First-principles data

formula & symmetry & method & computed bandgap [eV] & expt. \\
\hline
Na$_2$La$_2$O$_2$I$_5$ & No. 12 & HSE & 2.66 & - \\
RbBeF3 & P212121 & HSE & 9.10 & - \\
HgCoGeS4 & I-42m & r²SCAN & 0.95 & - \\
Na2Ni5Co2O14 & P-3 & r²SCAN+rVV10 & 0.72 & - \\
NiZnGe & No. 216 & r²SCAN & 0.00 & - \\
AuAlO$_3$ & No. 12 & HSE & 2.85 & - \\
Ba$_4$SnTeS$_4$ & No. 129 & r²SCAN & 0.87 & - \\
SrLa$_2$Se$_4$ & No. 10 & HSEsol & 2.10 & - \\
SrBiO$_2$Cl & No. 65 & HSE & 3.90 & SrBiO2Cl (Cmcm): band gap 3.5 eV (powder) \\
Rh$_2$Ge$_3$Se$_3$ & No. 148 & HSE & 0.00 & - \\
Ra2MnCl6 & R-3 & r²SCAN & 3.33 & - \\
Na$_2$BiO$_2$Cl & No. 13 & HSE06+D3 & 2.60 & - \\
Gd$_2$Al$_7$ & No. 74 & r²SCAN & 0.00 & - \\
FeVO$_3$ & No. 148 & r²SCAN+U & 0.57 & - \\
SrAs & No. 189 & r²SCAN & 0.34 & - \\
Sr3V2Re2O12 & P4/mmm & r²SCAN+U & 0.00 & - \\
SbSeI & No. 166 & HSE & 1.07 & SbSeI (Pnma): optical gap 1.66 eV (single crystal, 300 K, optical transmission) \\
HgCd$_2$O$_3$ & No. 5 & HSE & 1.32 & - \\
RbV$_2$HSe$_2$ & No. 123 & HSE & 1.63 & - \\
Ba$_3$In$_2$P$_4$ & No. 15 & r²SCAN+rVV10 & 1.47 & - \\
orthorhombic Sr$_2$ScGaO$_5$ & - & HSE & 4.51 & - \\
LiAgF$_4$ & No. 12 & G0W0 with spin-orbit coupling & 4.30 & - \\
NaSbS$_2$ & No. 14 & GGA-PBE & 0.98 & NaSbS2 (C2/c): optical gap 1.73 eV (at room temperature, by diffuse reflectance, on a powder) \\
tetragonal bilayer Ruddlesden–Popper La$_3$Ni$_2$O$_7$ & - & r²SCAN & 0.00 & - \\
Cs$_2$KLaCl$_6$ & No. 225 & HSE & 6.35 & - \\
Sr$_2$CdP$_2$ & No. 36 & HSEsol & 1.61 & - \\
YFeSnH & No. 129 & r²SCAN & 0.00 & - \\
Na$_2$HgO$_2$ & No. 139 & r²SCANh & 2.81 & - \\
Na$_3$PS$_4$ & No. 215 & HSE & 4.36 & Na3PS4 (P-421c): band gap 4.05 eV (powder, UV-vis diffuse reflectance) \\
LaCoRuAs2 & Cccm & HSE & 0.00 & - \\
TlF$_3$ & No. 62 & HSE & 3.31 & - \\
Ta$_5$Si$_3$B & No. 193 & r²SCAN & 0.00 & - \\